tellurium-I; PBE+D3(BJ); theoretical band gap: 0.00 eV [lab value: band gap 0.33 eV (0 K)]
trigonal strontium cerium oxide (No. 156), +1.6% (0001) biaxial strain; PBE+D3; average volume per atom: 15.6 Å³/atom
Ba3W2O9 (R-3c), +2.25% shear strain between [1-100] and [0001]; PET-OMAD-S (machine-learned potential); strain energy: 0.286 meV/atom; shear component of the stress tensor: 0.295 GPa
LuCN (C2/m); r²SCAN+SOC (remark: doubtful: it includes the strain energy of another functional's geometry); E_f: -0.74 eV atom⁻¹
cubic Ba3GeSe4 (No. 221); MACE-MPA-0 (machine-learned potential); K_0: 43 GPa
rhombohedral lanthanum aluminium oxide; HSE06@PBE; theoretical minimum direct band gap: 5.991 eV [lab value: band gap 5.6 eV (single crystal, optical measurement)]
cubic tungsten(IV) oxide (No. 225), under an applied pressure of 6 GPa; optB88-vdW; average volume per atom: 9.9 Å³/atom [lab value: WO2 (P21/c) at ambient pressure: volume 11.09 Å³/atom (diffraction)]
rhombohedral BaSc2TiO6 (No. 155); PBE (remark: doubtful); direction-averaged hole mass m_h (harmonic mean): 1.621 m_e
cubic PdFe (No. 221), under an applied pressure of 7.5 GPa; PW91; magnetic moment: 1.69 μ_B/atom [lab value: Fe0.5Pd0.5 (alloy, Fm-3m) at ambient pressure: saturation moment per atom 1.586 μB]
RbNaLi2Cl6 (Pmm2); PBEsol; theoretical band gap: 0.00 eV
monoclinic TiPtTe4 (No. 10); PBE+D3(BJ); average volume per atom: 25.5 Å³/atom
tetragonal ordered InP0.5As0.5 (No. 115); PBEsol; elastic stiffness constant C44: 37.95 GPa; Poisson's ratio from the Hill-averaged bulk and shear moduli: 0.293; empirical Vickers hardness estimate: 4.331 GPa; aggregate compressional wave velocity V_P: 4.335 km s⁻¹; aggregate shear-wave velocity V_S: 2.347 km s⁻¹; Debye temperature from elastic constants: 260.7 K
CoZn2O3 (Cmc21), spins ferromagnetic; PBE; largest single-site spin moment (m_max): 2.529 μ_B
YScAl2N4 (R-3m); PBEsol; E_f: -1.52 eV atom⁻¹
tetragonal zirconium(IV) oxide (No. 137), uniaxial strain ε = +3% along [110]; PBEsol (remark: without LO-TO splitting); highest-frequency Γ mode without LO–TO splitting: 632 cm⁻¹ [lab value: unstrained ZrO2 (tetragonal, P42/nmc): highest zone-centre phonon 648 cm⁻¹ (powder, Raman spectroscopy)]
B1 aluminium nitride, under an applied pressure of 1.5 GPa; PBE0+D3(BJ); theoretical band gap: 6.86 eV [lab value: AlN (phase not stated) at ambient pressure: band gap 6.2 eV (extrapolated to 0 K, Varshni fit)]
orthorhombic TiRuIr2O8 (No. 35), +1.6% [010] uniaxial strain, lateral dimensions fixed; PBEsol; DOS within ~0.4 eV of E_F: 0.493 states/eV per atom
C15 TaV2, +3.6% (001) biaxial strain; PBE; ρ: 10.06 g/cc; average nearest-neighbor distance: 2.637 Å; shortest Ta–neighbor distance in the first coordination shell: 2.878 Å; longest Ta–neighbour distance in the first coordination sphere: 3.122 Å; out-of-plane strain ε_⊥ for the (001) orientation: -4.115 %
trigonal MnCoNi (No. 156); revTPSS; magnetic moment: 1.66 μ_B/atom
cubic CsRbCd2F6 (No. 225), uniaxial strain ε = -2% along [111]; mBJ; average electron effective mass: 0.55 m_e
monoclinic ordered Ge0.25Si0.75O2 (No. 5), -2.4% (100) biaxial strain; HSE06@PBE; theoretical minimum direct band gap: 6.754 eV
triclinic HfZrS2Se2 (No. 1), P1 ordered phase, 67% dissimilar pairs; PBE; average volume per atom: 32.5 Å³/atom
tetragonal SrAl2SnO6 (No. 121); PET-MAD-S 1.6 (machine-learned potential); average volume per atom: 10.3 Å³/atom
Li4NbO4 (I4/m), +3% uniaxial strain along [100]; PET-MAD-S 1.6 (machine-learned potential); strain energy: 2.298 meV/atom; uniaxial stress σ (positive in tension): 2.477 GPa